{"compound": "Cs1 F6 Sb1", "space_group": "P6322, #182", "method": "DFT-r2SCAN", "formation energy per atom [eV atom⁻¹]": -2.8}
{"compound": "Be2 N2 Na1", "space_group": "I4/mcm, #140", "method": "DFT-r2SCAN", "largest atomic magnetic moment [μ_B]": 0.32, "saturation magnetization [T]": 0.22, "magnitude of the spin polarization at the Fermi level [%]": 100, "magnetic energy difference ΔE = E_other − EFM (lowest-energy other order) [meV per magnetic atom]": 23}
{"compound": "K2 O2 Pd1", "space_group": "Immm, #71", "method": "DFT-PBE", "average volume per atom [Å³/atom]": 17}
{"compound": "Ce1 Pt2 Sn2", "space_group": "P4/nmm, #129", "method": "DFT-r2SCAN", "remark": "the magnetic order is undecided", "magnetization M [μB/atom]": 0.0}
{"compound": "Co3 Nb2 Sn2", "space_group": "P-4m2, #115", "method": "DFT-r2SCAN", "average volume per atom [Å³/atom]": 16}
{"compound": "Al3 N5 Ti1 Zn1", "space_group": "P3m1, #156", "method": "DFT-HSE06", "computed minimum direct band gap [eV]": 2.61, "mass density [g cm⁻³]": 4.20}
{"compound": "zincblende BP", "method": "r2SCAN, on the structure from r2SCAN", "r2SCAN electronic dielectric constant ε∞": 8.74, "experimental value": "electronic permittivity 7.8 (300 K)"}
{"compound": "F1 Rb1", "space_group": "Amm2, #38", "method": "r2SCAN+rVV10", "average volume per atom [Å³/atom]": 20, "experimental value": "F1 Rb1 (Fm-3m): volume 22.43 Å³/atom (diffraction)"}
{"compound": "Cs1 F4 Tl3", "space_group": "R3m, #160", "method": "DFT-r2SCAN", "mass density [g cm⁻³]": 6.95, "decomposition energy ΔEd (compound minus competing phases) [meV per atom]": 20, "energy of cohesion [eV atom⁻¹]": 3.41}
{"compound": "Ru1 S1 Sn1", "space_group": "P21/c, #14", "method": "DFT-PBE", "average volume per atom [Å³/atom]": 19}
{"compound": "Ag1 Te6 Ti3", "space_group": "P-31m, #162", "method": "r2SCAN+rVV10", "average volume per atom [Å³/atom]": 27}
{"compound": "Fe1 Sc1 Si2 V1", "space_group": "C2/m, #12", "system": "non-spin-polarized", "method": "DFT-r2SCAN", "average volume per atom [Å³/atom]": 14}
{"compound": "O4 Rb3 V1", "space_group": "I-42m, #121", "method": "DFT-r2SCAN", "average volume per atom [Å³/atom]": 21}
{"compound": "I1 Se1 Ti1", "space_group": "P21/m, #11", "system": "bands: r2scan, kelvin: 600", "method": "r2SCAN+DMFT on the frontier bands at 600 K, paramagnetic", "paramagnetic gap from DMFT on the frontier bands [eV]": 0.0, "quasiparticle mass renormalisation factor from DMFT in the frontier-band subspace": 1.4, "long-time local moment mz (frontier-band DMFT, PM phase) [μ_B]": 0.3}
{"compound": "Sc3CNHCl", "space_group": "P2/m, #10", "method": "r2SCAN+rVV10", "formation energy per atom [eV atom⁻¹]": -1.6}
{"compound": "F6 Na1 Sc1 Ti1", "space_group": "P-31c, #163", "method": "DFT-r2SCAN", "remark": "the magnetic order is undecided", "largest atomic magnetic moment [μ_B]": 1.34, "saturation magnetization [T]": 0.19, "magnetic energy difference ΔE = E_other − EFM (lowest-energy other order) [meV per magnetic atom]": 0.0}